{"formula": "ScNbGe4", "sg": "I422", "xc": "PBEsol", "atomic volume [Å^3/atom]": 18.5}
{"formula": "Na2LiAg2F5", "sg": "Imm2", "case": "at 9 GPa", "xc": "PBEsol", "atomic volume [Å^3/atom]": 11.3}
{"formula": "ordered W0.75Mo0.25S1.75Se0.25", "sg": "P3m1", "xc": "LDA", "atomic volume [Å^3/atom]": 17.5}
{"formula": "AgAlO2", "sg": "P63/mmc", "case": "+0.5% biaxial strain in the (0001) plane", "xc": "PBE+D3(BJ)", "atomic volume [Å^3/atom]": 11.3, "experiment": "unstrained AgAlO2 (P63/mmc): volume = 11.09 Å³/atom (diffraction)"}
{"formula": "Hf3Nb3Al2C4", "sg": "P3m1", "xc": "PBE", "atomic volume [Å^3/atom]": 14.3}
{"formula": "Hf3Ta2NbC6", "sg": "C2/m", "case": "-1% biaxial strain in the (001) plane", "xc": "PET-MAD-S 1.6 (machine-learned potential)", "atomic volume [Å^3/atom]": 11.6}
{"formula": "rock-salt lanthanum monosulfide", "sg": "Fm-3m", "xc": "LDA", "atomic volume [Å^3/atom]": 24.2, "experiment": "volume = 24.24 Å³/atom (diffraction)"}
{"formula": "ordered CdS0.8Te0.2", "sg": "I-4m2", "xc": "PBE", "atomic volume [Å^3/atom]": 27.9}
{"formula": "Ti2PtPdSi4", "sg": "Pm", "case": "at 7.5 GPa", "xc": "MACE-MPA-0 (machine-learned potential)", "atomic volume [Å^3/atom]": 13.9}
{"formula": "Au10SnBi", "sg": "C2", "case": "+1.6% uniaxial strain parallel to [100]", "xc": "MACE-MPA-0 (machine-learned potential)", "atomic volume [Å^3/atom]": 19.5}
{"formula": "hcp copper", "sg": "P6_3/mmc", "xc": "PBE", "atomic volume [Å^3/atom]": 11.9, "experiment": "Cu (Fm-3m): volume = 11.81 Å³/atom (diffraction)"}
{"formula": "CdGeAs2 (cadmium germanium arsenide)", "sg": "Aem2", "case": "+0.8% biaxial strain parallel to (100)", "xc": "PBEsol", "atomic volume [Å^3/atom]": 25.4}
{"formula": "GaAlNP", "sg": "P3m1", "xc": "LDA", "atomic volume [Å^3/atom]": 14.8}
{"formula": "In3PAs2", "sg": "C2", "case": "50% unlike-species pairs, C2 ordering", "xc": "LDA", "atomic volume [Å^3/atom]": 26.6}
{"formula": "SiTi", "sg": "Fm-3m", "xc": "PBEsol", "atomic volume [Å^3/atom]": 16.0}
{"formula": "Cu3VO4 (copper(I) vanadate)", "sg": "I-42m", "case": "+1% uniaxial strain parallel to [100]", "xc": "MACE-MPA-0 (machine-learned potential)", "atomic volume [Å^3/atom]": 12.2}
{"formula": "YTaO4 (yttrium tantalate)", "sg": "P2_1", "xc": "PBE", "atomic volume [Å^3/atom]": 12.0, "experiment": "YTaO4 (P2/c): volume = 12.25 Å³/atom (diffraction)"}
{"formula": "FeCoNi2", "sg": "Pmmm", "case": "-2% biaxial strain parallel to (001)", "xc": "PBEsol", "atomic volume [Å^3/atom]": 10.3}
{"formula": "InScO3", "sg": "P3m1", "xc": "PBE", "atomic volume [Å^3/atom]": 12.1}
{"formula": "La2Au2GePb", "sg": "P3m1", "xc": "PBE", "atomic volume [Å^3/atom]": 25.8}
{"formula": "In4NPAs2", "sg": "Cm", "case": "-1% biaxial strain parallel to (001)", "xc": "PET-MAD-S 1.6 (machine-learned potential)", "atomic volume [Å^3/atom]": 23.7}
{"formula": "CdI2-type platinum diselenide", "xc": "PBE+D3(BJ)", "atomic volume [Å^3/atom]": 19.8, "experiment": "volume = 20.18 Å³/atom (diffraction)"}
{"formula": "GaIn2", "sg": "P-3m1", "xc": "MACE-MPA-0 (machine-learned potential)", "atomic volume [Å^3/atom]": 24.6}
{"formula": "Bi2TiAlO6", "sg": "P4/mmm", "xc": "SevenNet-l3i5 (machine-learned potential)", "atomic volume [Å^3/atom]": 11.6}
{"formula": "PbBi4Te7", "sg": "P-3m1", "xc": "GFN1-xTB (tight binding)", "atomic volume [Å^3/atom]": 30.3}
{"formula": "CsSrI3 (cesium strontium iodide)", "sg": "Pm-3m", "xc": "PET-OMat-S (machine-learned potential)", "atomic volume [Å^3/atom]": 54.4}
{"formula": "Hg3SeTe2", "sg": "I-4m2", "xc": "PET-OMat-S (machine-learned potential)", "atomic volume [Å^3/atom]": 34.8}
{"formula": "WSSe", "sg": "P3m1", "xc": "GFN1-xTB (tight binding)", "atomic volume [Å^3/atom]": 17.9}
{"formula": "L12 Ni3Fe", "case": "at 5 GPa", "xc": "EAM (force field)", "atomic volume [Å^3/atom]": 10.2, "experiment": "Ni3Fe (Pm-3m) at ambient pressure: volume = 11.14 Å³/atom (diffraction)"}
{"formula": "ordered AlAs0.5Sb0.5", "sg": "P3m1", "xc": "PBE+D4", "atomic volume [Å^3/atom]": 26.0}
{"formula": "ferroelectric LiNbO3", "sg": "R3c", "case": "-1.5% biaxial strain in the (10-10) plane", "xc": "PBEsol", "atomic volume [Å^3/atom]": 10.3, "experiment": "unstrained LiNbO3 (R3c): volume = 10.62 Å³/atom (293 K, diffraction)"}
{"formula": "Ga4N3As", "sg": "P3m1", "case": "+3% uniaxial strain parallel to [1-100]", "xc": "PET-MAD-S 1.6 (machine-learned potential)", "atomic volume [Å^3/atom]": 13.9}